When ordered Hg$_{0.25}$Zn$_{0.75}$S (Amm2, No. 38) (Imm2 order) is calculated with PET-OMAD-S (machine-learned potential), the volume is 20.6 Å³ per atom.
We ran rev-vdW-DF2 on 2H-MoSSe (P6$_{3}$mc, No. 186) and found that its volume is 18.7 Å³ per atom.
When C4H4O2 (P21) (at 2 GPa) is calculated with rVV10, the volume is 8.8 Å³ per atom. In the lab, C4H4O2 (P21) at ambient pressure shows a volume of 10.86 Å³/atom (298 K, diffraction).
We ran r2SCAN-L on TiSiC$_{2}$ (R3m, No. 160) and found that its volume is 11.7 Å³ per atom.
When In$_{2}$CuLiSe$_{4}$ (I$\bar{4}$2m, No. 121) is calculated with MACE-MPA-0 (machine-learned potential), the volume is 26.0 Å³ per atom.
We ran DFT-r2SCAN on Ga$_{2}$Ca$_{5}$P$_{4}$ (Cmce, No. 64) (at 4 GPa) and found that its volume is 24.8 Å³ per atom.
When Al$_{4}$Cu$_{2}$AsPSe$_{4}$ (C222, No. 21) is calculated with DFT-r2SCAN, the volume is 21.6 Å³ per atom.
We ran PET-OMat-S (machine-learned potential) on zinc monoselenide (P6$_{3}$/mmc, No. 194) and found that its volume is 19.6 Å³ per atom. Experiment gives ZnSe (F-43m) a volume of 22.55 Å³/atom (diffraction).
We ran optB88-vdW on CuNiRu (Imm2, No. 44) and found that its volume is 12.4 Å³ per atom.
We ran SevenNet-l3i5 (machine-learned potential) on MoPtGa (Cmmm) and found that its volume is 15.2 Å³ per atom.
When RuCrMoB$_{2}$ (Pnnm, No. 58) is calculated with DFT-PBE, the volume is 10.4 Å³ per atom.
We ran DFT-PBEsol on Al$_{4}$Pt$_{3}$CoNb$_{4}$ (Pm, No. 6) and found that its volume is 15.2 Å³ per atom.
We ran PET-MAD-S 1.6 (machine-learned potential) on ordered BaI$_{1.5}$Br$_{0.5}$ (P$\bar{3}$m1, No. 164) and found that its volume is 40.0 Å³ per atom.
We ran PET-OMat-S (machine-learned potential) on Al7P2BiSb4 (R3m) and found that its volume is 27.8 Å³ per atom.
When Ag2VGaO4 (C2/m) is calculated with DFT-PBEsol, the volume is 11.8 Å³ per atom.
When Cu$_{4}$NiS$_{5}$ (I$\bar{4}$, No. 82) is calculated with BEEF-vdW, the volume is 17.9 Å³ per atom.